vacancy-ordered double perovskite Rb<sub>2</sub>PdBr<sub>6</sub> by r2SCAN+rVV10 -> nearest neighbours (Pd–Br) 2.48 Å, nearest neighbours (Rb–Br) 3.65 Å
monoclinic Cu<sub>2</sub>AlS<sub>3</sub> (space group Cc) by r2SCAN -> electrons per atom (filled shells, Cu 3d) 9.6, band centre from the Fermi level (filled shells, Cu 3d) -2.17 eV, electrons per atom (filled shells, Al 3p) 1.6, electrons per atom (filled shells, S 3p) 4.8, band centre from the Fermi level (filled shells, S 3p) -3.80 eV
Tl4PbU3O12 (space group Im-3m) by r2SCAN -> electron density of states mass 7.9 m_e, effective density of conduction states at 300 K 5.6e+20 per cm³, distance to the next conduction band 0.00 eV, hole mass 4.3 m_e, hole density of states mass 11 m_e, effective density of valence states at 300 K 8.7e+20 per cm³
triclinic C<sub>16</sub>H<sub>13</sub>NO (space group P-1) by r2SCAN+rVV10 -> hole mass (at 4° from [1−10]) 2.1 m_e, hole mass (at 22° from [11−1]) 9.4 m_e, hole mass (at 10° from [101]) 23 m_e
triclinic C<sub>10</sub>H<sub>8</sub>O<sub>4</sub> (space group P-1) by r2SCAN+rVV10 -> nearest neighbours (H–O) 0.98 Å, nearest neighbours (C–H) 1.08 Å, nearest neighbours (C–O) 1.21 Å, nearest neighbours (C–C) 1.39 Å
hexagonal Co<sub>3</sub>Ni<sub>3</sub>Cu (space group P6<sub>3</sub>/m) by r2SCAN -> field gradient Vzz (Co) -1.75 ×10²¹ V/m², field gradient's asymmetry (Co) 0.20, quadrupole coupling size (Co) 17.8 MHz, highest NQR line (Co) 3.79 MHz, field gradient Vzz (Ni) 1.34 ×10²¹ V/m², field gradient's asymmetry (Ni) 0.55
orthorhombic MoNiIr<sub>2</sub> (space group Pmmn) by r2SCAN -> states at the Fermi level 0.67 per eV per atom
tetragonal Yb<sub>3</sub>Ag<sub>2</sub> (space group P4/mbm) by r2SCAN (remark: metallic, and in good metals electrons carry most of the heat) -> bulk over shear modulus 2.42, longitudinal sound speed 2.69 km/s, transverse sound speed 1.39 km/s, mean sound speed 1.56 km/s, Debye temperature 155 K, minimum lattice thermal conductivity 0.34 W/(m K)
orthorhombic Y<sub>2</sub>Ni<sub>4</sub>Al<sub>3</sub> (space group Cmce) by r2SCAN -> states at the Fermi level per eV per atom of its element (Y 4d) 0.62, states at the Fermi level per eV per atom of its element (Ni 3d) 0.46, states at the Fermi level per eV per atom of its element (Al 3p) 0.41
monoclinic ZnSnSbP (space group Cc) by HSE06 -> calculated least direct gap 0.93 eV, calculated band gap with spin-orbit coupling 0.85 eV, calculated least direct gap with spin-orbit coupling 0.85 eV
monoclinic Tl<sub>2</sub>Tb<sub>2</sub>HfS<sub>6</sub> (space group C2/m) by r2SCAN+rVV10 shifted to the HSE06 gap (remark: 4f levels left out) -> calculated onset above band gap 0.80 eV, onset of direct absorption at 10 per μm 3.52 eV, direct absorption at 589 nm 0.00 per μm, efficiency of an ideal solar cell 0.5 μm thick by direct absorption 3.6 %
hexagonal MoS<sub>2</sub> (space group P-6m2) by r2SCAN+rVV10 -> volume 19.8 Å³/atom; vs observed: MoS2 (R3m): volume 17.68 Å³/atom (diffraction)